Simulation summary

At the PBE level, HfTiO4 [C2/m] (+1.5% biaxial strain in the (001) plane) shows a calculated E$_g$ of 3.27 eV. Experiment gives HfTiO4 (orthorhombic, Pbcn) an optical gap of 3.42 eV (film, as deposited, indirect allowed transition, XPS Hf:Ti 0.48:0.52, optical absorption).
At the PBE level, LiBaGaF$_6$ [No. 163] (+0.5% [0001] uniaxial strain) shows a calculated minimum direct band gap of 6.194 eV.
According to PW91, Co$_2$Ir [No. 139] (under 2.5 GPa) has an average DOS within approximately ±0.4 eV of the Fermi level of 1.432 states/eV per atom and a maximum site-projected spin moment of 1.459 μB.
At the PBE level, Hf$_3$GeO$_8$ [No. 25] shows a calculated E$_g$ of 2.16 eV.
According to PBEsol, SiGe [P3m1] (+2% biaxial strain in the (10-10) plane) has a lowest optical-branch frequency at the BZ center (negative for an imaginary mode) of 63.72 1/cm.
At the PBE level, ordered Cs$_{0.5}$Na$_{0.5}$F [No. 166] ((0001)-plane biaxial strain: +1%) shows an E$_{strained}$ − E$_{unstrained}$ of 0.376 meV/atom and an average in-plane stress (σ$_{xx}$ + σ$_{yy}$)/2 (tensile > 0) of 0.503 GPa.
According to HSE06@PBE, BaPbZr$_2$O$_6$ [No. 25] has a calculated minimum direct band gap of 5.093 eV.
According to MACE-MPA-0 (machine-learned potential), Cr$_2$O$_3$ [No. 167] (-1.5% [0001] uniaxial strain) has a V/N of 10.2 Å3/atom. In the lab, unstrained Cr2O3 (R-3c) shows a volume of 9.65 Å³/atom (diffraction).